{"compound": "ScGe2SbTe5", "space_group": "P3m1", "system": "+1.5% biaxial strain in the (0001) plane", "method": "GW (G₀W₀@PBEsol)", "calculated band gap [eV]": 0.55}
{"compound": "orthorhombic lanthanum borate", "system": "at 3 GPa", "method": "HSE", "calculated band gap [eV]": 6.86}
{"compound": "GeSi5", "space_group": "P3m1", "system": "+1.5% biaxial strain in the (0001) plane", "method": "LDA (VWN)", "calculated band gap [eV]": 0.38}
{"compound": "LiZnAlF6", "space_group": "P312", "method": "GW (G₀W₀@PBEsol)", "calculated band gap [eV]": 10.01}
{"compound": "ordered Sn0.25Si0.75C", "space_group": "P3m1", "system": "+3% biaxial strain in the (0001) plane", "method": "GGA-PBE", "calculated band gap [eV]": 1.30}
{"compound": "AgNiSeTe", "space_group": "R3m", "system": "at 12 GPa", "method": "PW91", "calculated band gap [eV]": 0.00}
{"compound": "ordered CaZr0.5Ti0.5O3", "space_group": "P4/mmm", "system": "on the lattice of Pb2ZrTiO6", "method": "WC", "calculated band gap [eV]": 2.32}
{"compound": "Li2MgZrO4", "space_group": "I-4m2", "system": "+1.6% uniaxial strain along [001]", "method": "PBE0", "calculated band gap [eV]": 5.46}
{"compound": "ZnSiO3 (zinc metasilicate)", "space_group": "Imm2", "system": "+2% biaxial strain in the (010) plane", "method": "PBEsol+D3", "calculated band gap [eV]": 2.51}
{"compound": "Fe3Co5", "space_group": "Pm", "method": "AM05", "calculated band gap [eV]": 0.00}
{"compound": "ZnIn2HfO6", "space_group": "R-3", "method": "GGA-PBE", "calculated band gap [eV]": 2.08}
{"compound": "Hg6S5Se", "space_group": "P3m1", "method": "GGA-PBE", "calculated band gap [eV]": 0.00}
{"compound": "Zn7S6Se", "space_group": "Imm2", "system": "-1.5% biaxial strain in the (001) plane", "method": "GGA-PBEsol", "calculated band gap [eV]": 1.75}
{"compound": "SbNbC2", "system": "sheet", "method": "GLLB-SC", "calculated band gap [eV]": 1.42}
{"compound": "VSnS3Se", "space_group": "P3m1", "system": "-3.6% uniaxial strain along [1-100], other dimensions held", "method": "PBE+D3(BJ)", "calculated band gap [eV]": 0.00}
{"compound": "ZrS2", "space_group": "Pca21", "method": "GGA-PBEsol", "calculated band gap [eV]": 0.83, "measured": "ZrS2 (phase not stated): band gap = 1.68 eV (indirect)"}
{"compound": "Al3Hf2C2N3", "space_group": "Imm2", "method": "r²SCAN", "calculated band gap [eV]": 0.49}
{"compound": "Al2Se3 (aluminium selenide)", "space_group": "R3", "system": "+1.5% biaxial strain in the (0001) plane", "method": "PBE0@PBE", "calculated band gap [eV]": 2.51, "measured": "unstrained Al2Se3 (defect wurtzite, P63mc): band gap = 3.1 eV (300 K)"}
{"compound": "Li7NbO6", "space_group": "R3", "system": "+2% biaxial strain in the (0001) plane, other dimensions held", "method": "HSE06@PBE", "calculated band gap [eV]": 5.76}
{"compound": "SnO (stannous oxide)", "space_group": "Pmn2_1", "method": "rev-vdW-DF2", "calculated band gap [eV]": 1.44, "measured": "SnO (P4/nmm): band gap = 0.7 eV"}
{"compound": "VMoGe4", "space_group": "Pmc2_1", "method": "GGA-PBEsol", "calculated band gap [eV]": 0.00}
{"compound": "TiTaC2", "space_group": "R3m", "system": "+2% biaxial strain in the (0001) plane", "method": "TPSS", "calculated band gap [eV]": 0.00}
{"compound": "ordered Sn0.5Ge0.5Si2N4", "space_group": "Pm", "system": "+2.4% uniaxial strain along [100]", "method": "GFN1-xTB (tight binding)", "calculated band gap [eV]": 1.70}
{"compound": "La3Ga", "space_group": "Pm-3m", "method": "GGA-PBEsol", "calculated band gap [eV]": 0.00, "measured": "band gap = 0 eV (Cu3Au type, a metal, no gap)"}